At the LDA (VWN) level, WTe<sub>2</sub> [R3m] (+3% (0001) biaxial strain) shows a computed E<sub>g</sub> of 0.43 eV. Experiment gives WTe2 (6-layer polytype, Pmn21) a band gap of 0.03 eV (film, doped, 2 layers, 10 K, ARPES). At the rVV10 level, MoTlOCl<sub>4</sub> [C2] (+0.75% (100) biaxial strain) shows a computed E<sub>g</sub> of 0.40 eV. According to DFT-r2SCAN, TiW3 [P2/m] has a DOS within ~0.2 eV of E<sub>F</sub> of 0.850 states/eV per atom, a mean Fermi velocity ⟨v<sub>F</sub>⟩ of 4.159 10⁵ m/s, a directionally averaged bare plasma frequency of 6.238 eV and a directionally averaged resistivity–mean free path product of 7.462 10⁻¹⁶ Ω m². According to optB86b-vdW, SrMgZn2Si2 [P-3m1] has a DOS within ~0.2 eV of E<sub>F</sub> of 0.190 states/eV per atom. According to DFT-r2SCAN, ScRbO<sub>2</sub> [R-3m] has a cell volume per atom of 16.6 Å³ per atom. Experimentally, ScRbO2 (P63/mmc) has a volume of 14.63 Å³/atom (diffraction). According to HISS, ScHOSe [P2<sub>1</sub>/m] (at the lattice parameters of YHOSe) has a computed minimum direct energy gap of 3.429 eV. According to MACE-MPA-0 (machine-learned potential), Mn<sub>2</sub>SnSe<sub>4</sub> [Cmmm] (remark: without LO-TO splitting) has a maximum zone-center phonon frequency (no LO-TO splitting) of 205 cm^-1. According to MACE-MPA-0 (machine-learned potential), HfTiOS [P-3m1] has a VRH shear modulus G of 72.46 GPa, a VRH Young's modulus of 194.8 GPa, an elastic constant C<sub>11</sub> of 279.6 GPa, an elastic constant C<sub>12</sub> of 142.2 GPa, an elastic constant C<sub>13</sub> of 183.8 GPa and an elastic constant C<sub>33</sub> of 314.6 GPa. According to DFT-HSE06, In<sub>2</sub>Ga<sub>4</sub>P<sub>3</sub>Sb<sub>3</sub> [P3m1] has a computed minimum direct energy gap of 0.322 eV. At the rigid-ion Morse (force field) level, Sr3CaSn2O8 [Pm] shows a transverse sound velocity v<sub>t</sub> of the polycrystalline aggregate of 3.085 km/s and an elastic Debye temperature θ<sub>D</sub> of 419.4 K. At the r2SCAN+SOC level, TiMoSi2C4 [P3m1] (at 4 GPa) shows a DOS within ~0.2 eV of E<sub>F</sub> of 0.222 states/eV per atom. According to DD-PBE0, MgAl<sub>2</sub>TiO<sub>6</sub> [R3] has a computed E<sub>g</sub> of 6.18 eV.